DFT results

According to MACE-MPA-0 (machine-learned potential), ordered W0.5Mo0.5O3 (Imma) (at 6 GPa) has a volume of 14 Å³ per atom.
Measurements on AgBiS2 (P-3m1) find a volume of 22.79 Å³/atom (diffraction). At the vdW-DF-C09 level, AgBiS2 (Amm2) shows a volume of 22 Å³ per atom.
According to DFT-PBE, InGaAsBi (Pmm2) (-2.4% biaxial strain in the (100) plane) has a volume of 31 Å³ per atom.
At the DFT-PBE level, Ga2CO (P3m1) (at 7.5 GPa) shows a volume of 12 Å³ per atom.
According to DFT-PBE, Na2InClBr2 (P3m1) has a volume of 29 Å³ per atom.
At the DFT-PBEsol level, La3YTi4O12 (Im-3m) shows a volume of 12 Å³ per atom.
At the DFT-PBE level, Hg2Cd (I4/mmm) shows a volume of 26 Å³ per atom.
According to DFT (LDA), Ta2WN3 (R32) has a volume of 10 Å³ per atom.
According to DFT-r2SCAN, GeSc2Se2Te2 (I-4m2) has a volume of 27 Å³ per atom.
According to PBE+U, Cr2V4O11 (C2/m) has a volume of 12 Å³ per atom.
According to DFT-r2SCAN, BiAuPdSn (P3m1) has a volume of 23 Å³ per atom.
At the DFT-PBEsol level, GeSi2 (Imm2) (+1.6% biaxial strain in the (001) plane) shows a volume of 21 Å³ per atom.